Simulation summary

formula & space group & system & measured & theory & remark & result \\
\hline
KBiO2 & C2/c & - & - & HSE & - & calculated widest gap near the Fermi level 2.721 eV; calculated gap between filled and empty levels 2.721 eV \\
Mn2VPO7 & Cm, no. 8 & neutral interstitial vanadium, 33-atom cell & - & RS-DDH & doubtful: the run may have ended in a false, metastable or unconverged electronic or spin state & calculated widest gap near the Fermi level 2.622 eV; calculated gap between filled and empty levels 2.622 eV; net spin moment of the cell 33 μB \\
palladous sulfate (PdSO4) & C2/c, no. 15 & vanadium-on-S substitution, 1 in 8 & - & HSE & - & calculated widest gap near the Fermi level 2.132 eV; calculated gap between filled and empty levels 0.572 eV; net spin moment of the cell 1 μB; largest spin moment on one atom 0.244 μB \\
gadolinium orthoniobate (GdNbO4) & C2/c, no. 15 & Ag-on-Nb substitution (Ag(Nb)), 1 in 4 & GdNbO4 (C2/c): optical gap 4.93 eV (from a fit that allows for excitons, at an unstated temperature, by diffuse reflectance, on a powder) & r²SCAN & - & calculated widest gap near the Fermi level 2.528 eV; calculated gap between filled and empty levels 0.922 eV \\
ordered Sc0.5In0.5N & Pmmm, no. 47 & - & - & HSEsol & - & calculated widest gap near the Fermi level 2.217 eV; calculated gap between filled and empty levels 2.217 eV \\
ordered In0.125Ga0.875Se0.5S0.5 & Pm, no. 6 & - & - & HSE06+D3(BJ) & - & calculated widest gap near the Fermi level 2.012 eV; calculated gap between filled and empty levels 2.012 eV \\
CsFeGaF6 (cesium iron gallium fluoride) & P312, no. 149 & - & - & r²SCAN & - & calculated widest gap near the Fermi level 2.184 eV; calculated gap between filled and empty levels 1.117 eV \\
MgTa2S4 (magnesium tantalum sulfide) & Imm2, no. 44 & P-on-S substitution (P(S)) (4-fold site), 1 in 20 & - & HSE & - & calculated widest gap near the Fermi level 0.365 eV; calculated gap between filled and empty levels 0.000 eV \\